Compound & Symmetry & Case & Theory & Remark & Result & expt. \\
\hline
MoRh & R$\bar{3}$m, No. 166 & - & DFT (PBEsol) & - & E$_{form}$ 0.0 eV atom⁻¹ & - \\
Nb2Mn3Si & R-3m & - & BLYP & - & magnetic moment per atom 0.5 μ_B/atom & - \\
MgBeO$_{2}$ & Cm, No. 8 & - & DFT (PBEsol) & - & harmonic average of the effective mass of holes over crystal directions 1.134 m0; VRH shear modulus G 56.87 GPa; Hill-averaged Young's modulus 151.4 GPa; maximum phonon frequency at Γ (simulation cell) 837.9 cm^-1; mixing enthalpy with respect to P63mc BeO and P63mc MgO 146.6 meV/atom; Poisson's ratio (Voigt–Reuss–Hill average) 0.331 & - \\
BaAg$_{2}$Sn$_{3}$ & P6/mmm, No. 191 & - & DFT (PBEsol) & without LO-TO splitting & highest-frequency Γ mode without LO–TO splitting 161 cm^-1 & - \\
Ag$_{2}$PbI$_{4}$ & C2/m, No. 12 & - & DFT (PBEsol) & - & Debye temperature from elastic wave velocities 83.69 K & - \\
In$_{5}$N$_{2}$PSbAs & Cm, No. 8 & - & HSE06 hybrid DFT & - & computed band gap 0.0 eV & - \\
Cd$_{2}$ScGe & P4/mmm, No. 123 & lattice fixed to that of Mg$_{2}$ScGe & r2SCAN meta-GGA & - & (ρλ)_c 16.05 10⁻¹⁶ Ω m² & - \\
Be$_{2}$SSe & I$\bar{4}$2d, No. 122 & - & DFT-LDA & - & minimum optical phonon frequency ω$_{min}$ at the Γ point (imaginary modes negative) 159.0 cm^-1 & - \\
2H-SiGe & - & applied [11$\bar{2}$0]–[0001] shear of +3.6% & HSE06 hybrid DFT & - & minimum optical phonon frequency ω$_{min}$ at the Γ point (imaginary modes negative) 76.82 cm^-1 & - \\
MgO & I4/m & - & r2SCAN meta-GGA & - & atomic volume 14 Å³ per atom & MgO (Fm-3m): volume = 9.34 Å³/atom (diffraction) \\
LiIn$_{3}$ & I4/mmm, No. 139 & - & AM05 & - & computed band gap 0.0 eV & - \\
Ta$_{2}$NbRuN$_{4}$ & Pmm2, No. 25 & - & r2SCAN+SOC & - & E$_{form}$ -0.8 eV atom⁻¹ & - \\
Ag$_{4}$Co & I4/m, No. 87 & - & r2SCAN meta-GGA & doubtful: the result may have an error that comes from the set-up or the analysis & minimum optical phonon frequency ω$_{min}$ at the Γ point (imaginary modes negative) -33.06 cm^-1 & - \\
ScMoN$_{3}$ & Ama2, No. 40 & - & HSE06 hybrid DFT & - & computed direct gap E$_{g}$,dir 2.327 eV & - \\
BaO$_{2}$ (barium peroxide) & I4$_{1}$/amd, No. 141 & - & HSE06 hybrid DFT & doubtful: the run may have ended in a false, metastable or unconverged electronic or spin state & computed band gap 0.0 eV & - \\
Cr3N & P6322 & -3% biaxial strain in the (0001) plane & PBEsol+DMFT & - & maximum long-time d-shell magnetic moment in the paramagnetic phase 0.306 μB; largest unscreened (instantaneous) d-shell local moment 2.020 μB; mass enhancement m*/m 1.427 & - \\